Calculated properties

According to r²SCANh, K4(CO3)2·3H2O (C2/c) has a calculated energy gap of 5.8 eV.
According to HSE06 hybrid DFT, beta-Li2TiO3 has a calculated energy gap of 4.7 eV.
According to HSE06 hybrid DFT, eta-Hf3N2 (R-3m) has a calculated energy gap of 0.0 eV.
At the HSE06 hybrid DFT level, Cu12RuO4(PO4)3 (Cm) shows a calculated energy gap of 0.8 eV.
According to HSE06 hybrid DFT, Bi3AsTe6 (R3m) has a calculated energy gap of 0.7 eV.
At the HSE06 hybrid DFT level, Sr2InRuO6 (P2_1/c) shows a calculated energy gap of 2.6 eV.
According to GGA-PBEsol, Hf4AlC2 (Cmcm) has a calculated energy gap of 0.0 eV.
At the r2SCAN meta-GGA level, Sc3ZnN (Pm-3m) shows a calculated energy gap of 0.0 eV.
According to G0W0 with spin-orbit coupling, YSbSe3 (P21/m) has a calculated energy gap of 1.6 eV.
At the HSE06 hybrid DFT level, zircon-type CeSiO4 shows a calculated energy gap of 3.3 eV.
At the HSE06 hybrid DFT level, HgSnS3 (P2_1/m) shows a calculated energy gap of 1.2 eV.
According to HSE06 hybrid DFT, beta-Ga2O3 (C2/m) has a calculated energy gap of 4.2 eV. Experiment gives it a band gap of 4.9 eV (direct).
At the HSE06 hybrid DFT level, Sr2GeSe4 (P2_1/m) shows a calculated energy gap of 2.2 eV. Experiment gives Sr2GeSe4 (Ama2) a band gap of 2.0 eV (optical).
According to HSE06 hybrid DFT, MgV2O5 (Cmcm) has a calculated energy gap of 3.8 eV.
According to evGW0, HgCd24Be7O32 (Cm) has a calculated energy gap of 1.9 eV.
According to HSEsol, Rb24PbCd7I40 (I-4m2) has a calculated energy gap of 3.5 eV.
According to HSE06 hybrid DFT, KYSiS4 (P2_1) has a calculated energy gap of 3.9 eV.
According to HSE06 hybrid DFT, AgAsO3 (C2/c) has a calculated energy gap of 2.3 eV.
According to r²SCAN+rVV10, BaCuBi (P6_3/mmc) has a calculated energy gap of 0.0 eV.
According to evGW0, zinc-blende GaAs (F-43m) has a calculated energy gap of 1.4 eV. Experimentally, it has a band gap of 1.42 eV (zincblende, 300 K, spectroscopic ellipsometry).
According to r²SCANh, HgCdSeS (R3m) has a calculated energy gap of 0.7 eV.
At the HSE06 hybrid DFT level, KTbTe2 (R-3m) (remark: 4f levels left out) shows a calculated energy gap of 2.0 eV.
At the r2SCAN meta-GGA level, MgHgZn2S4 (I-4) shows a calculated energy gap of 2.0 eV.
At the r2SCAN meta-GGA level, LaYBi (I4/mmm) shows a calculated energy gap of 0.0 eV.
According to HSE06 hybrid DFT, CsSmCdTe3 (Cmcm) (remark: 4f levels left out) has a calculated energy gap of 2.1 eV.
According to HSE06 hybrid DFT, Ag2GaAlO4 (P-3m1) has a calculated energy gap of 2.4 eV.
At the HSE06 hybrid DFT level, Ca6Sn2NF (Fm-3m) shows a calculated energy gap of 0.6 eV.
At the HSE06 hybrid DFT level, TbZrO3Cl (C2/m) (remark: 4f levels left out) shows a calculated energy gap of 6.1 eV.
At the GW (G₀W₀@r²SCAN) level, Tm2TiO5 (Pnma) (start: r²SCAN) (remark: 4f levels left out) shows a calculated energy gap of 5.8 eV.
According to r²SCANh, Sr20BiAu7O32 (Fmm2) (spin-unpolarized) has a calculated energy gap of 2.3 eV.
According to HSE06 hybrid DFT, Hf3TiN4 (R-3m) has a calculated energy gap of 0.0 eV.
At the r2SCAN meta-GGA level, Fe2Pt (I4/mmm) shows a calculated energy gap of 0.0 eV.